When the scandium gallium aluminum oxide Sc2GaAlO6 [R3] is calculated with PBEsol, the C33 is 302.0 GPa, the C44 is 89.74 GPa, the polycrystalline Poisson's ratio ν (Hill average) is 0.300, the polycrystalline longitudinal elastic wave velocity vl is 8.546 km s⁻¹, the polycrystalline shear wave velocity is 4.569 km s⁻¹ and the θD from elastic constants is 697.0 K.
When GaB3SbP3 [R3m] is calculated with PBEsol, the heat of formation is 0.02 eV per atom.
When Zr2GeO6 [P-3m1] is calculated with rigid-ion Morse (force field), the bulk elastic modulus is 290 GPa.
We ran PBE on 4H-silicon carbide (started as P63mc (form 2)) (remark: doubtful: it includes the strain energy of another functional's geometry) and found that its relative total energy (P3m1 phase taken as zero) is -0.19 meV/atom.
When HfSi3O8 [Immm] is calculated with SevenNet-l3i5 (machine-learned potential), the volume per atom is 9.2 Å3/atom.
We ran PBE+U on intermetallic Li12EuZn [Fm-3c] and found that its net magnetization is 0.53 Bohr magnetons per atom.
We ran AM05 on intermetallic RhCuAl4 [I422] (-2% uniaxial strain along [110]) and found that its volume per atom is 14.7 Å3/atom.
When SiGe [P63/mmc] is calculated with r2SCAN, the DOS near EF (about ±0.2 eV) is 0.337 states/eV per atom, the Fermi velocity averaged over the Fermi surface is 11.79 10⁵ m/s, the Hill-averaged shear modulus GH is 33.03 GPa, the Young's modulus E in the Hill approximation is 87.13 GPa and the relative total energy (Cm phase taken as zero) is 456.8 meV/atom.
When cubic lead zirconate is calculated with PBEsol, the computed energy band gap is 2.34 eV.
When ZnS [P42/mnm] is calculated with PBEsol, the bulk elastic modulus is 72 GPa. Experiment gives ZnS (phase not stated) a bulk modulus of 77 GPa.
When Sc6AlN7 [C2/m] is calculated with SevenNet-0 (machine-learned potential), the volume per atom is 11.0 Å3/atom.
We ran r²SCAN+rVV10 on HfMoSe2Te2 [P3m1] and found that its volume per atom is 25.3 Å3/atom.
When Hg6S2Se3Te [P3m1] (on the lattice of Cd6S2Se3Te) is calculated with LDA, the mean nearest-neighbour distance is 2.563 Å and the average nearest-neighbor distance at the 4-coordinate Hg site is 2.598 Å.
When sodium scandium tetrafluoride [R-3m] is calculated with rSCAN, the volume per atom is 12.0 Å3/atom. In experiments on NaScF4 (P31), the volume is 12.50 Å³/atom (293 K, diffraction).
We ran PBE+D3(BJ) on SnCdTe2 [R3m] and found that its D_calc is 5.857 g/cm^3, its mean nearest-neighbour distance is 2.830 Å, its unit-cell parameter a is 4.394 Å, its lattice parameter c is 24.74 Å and its average nearest-neighbor distance at the 4-coordinate Sn site is 2.927 Å.
When the hafnium zirconium titanium oxide HfZr2TiO8 [I-4] is calculated with PBEsol, the hole eff. mass (directional harmonic avg.) is 1.562 m₀.
When the indium gallium nitride InGaN2 [P-4m2] is calculated with r2SCAN, the average electron effective mass is 0.08 m₀.
We ran PET-OMAD-S (machine-learned potential) on the titanium vanadium molybdenum nitride TiVMoN3 [P3m1] and found that its lowest ω_opt(Γ) (< 0 if imaginary) is 127.8 cm⁻¹.
We ran PET-OMat-S (machine-learned potential) on Sb2S2Te [I4/mmm] and found that its lowest ω_opt(Γ) (< 0 if imaginary) is -72.56 cm⁻¹.
When TlI-type tin monosulfide (+2.4% uniaxial strain along [001], other dimensions held) is calculated with rev-vdW-DF2, the computed energy band gap is 0.52 eV. Experiment gives unstrained SnS (Pnma) a band gap of 1.1 eV.
We ran PBEsol on a free-standing 2D crystal of vanadium(III) oxychloride and found that its DOS near EF (about ±0.2 eV) is 0.795 states/eV per atom, its spin polarisation near the Fermi level is 99.95 % and its largest single-site spin moment (m_max) is 1.849 Bohr magnetons.
When the vanadium tin niobium selenide VSn2NbSe8 [P2/m] is calculated with PBE+D3(BJ), the heat of formation is -0.49 eV per atom.
When cementite-type Pd3P (+1.6% uniaxial strain along [010]) is calculated with LDA, the DOS near EF (about ±0.4 eV) is 0.389 states/eV per atom.
When intermetallic Mg3Ir [P63/mmc] is calculated with PET-MAD-S 1.6 (machine-learned potential), the volume per atom is 18.4 Å3/atom. Measurements on Mg3Ir (P63/mmc) find a volume of 18.43 Å³/atom (diffraction).